## KGdSiO<sub>4</sub> in Pnma, orthorhombic
an estimate of Ce³⁺'s light (PBEsol ΔSCF and a learned potential's force constants) results
estimated Stokes shift of Ce³⁺: 0.46 eV
estimated width of each of Ce³⁺'s two emission bands at 300 K: 285 meV

## Sr<sub>2</sub>ZrGeO<sub>6</sub> in Ima2, orthorhombic
DFT-r2SCAN results
volume: 13.1 Å³ per atom

## PdIn<sub>2</sub>I<sub>8</sub> in C2/m, monoclinic, (221) surface
r2SCAN+rVV10 results
surface energy: 0.16 J/m²

## Sr<sub>2</sub>Rh<sub>3</sub> in R-3m, rhombohedral
DFT-r2SCAN results
density: 6.97 g/cm³
energy above competing phases: 177 meV/atom
cohesive energy: 4.06 eV/atom
states at Fermi level: 0.40 per eV per atom

## monoclinic Ba4ErRu3O12 in C2/m, #12
DFT-r2SCAN results
density: 6.98 g/cm³
energy above competing phases: 2 meV/atom

## AlCr<sub>2</sub>VO<sub>6</sub> in R3, rhombohedral, (01-15) surface
DFT-r2SCAN results
surface energy: 1.80 J/m²

## ThNiRhGa2 in P4/nmm, (112) surface
RPBE results
adsorption energy of C by RPBE: 2.75 eV

## SnGeSi<sub>2</sub>H<sub>4</sub> in Pm, monoclinic
DFT-r2SCAN results
density: 2.70 g/cm³
energy above competing phases: 138 meV/atom
cohesive energy: 3.09 eV/atom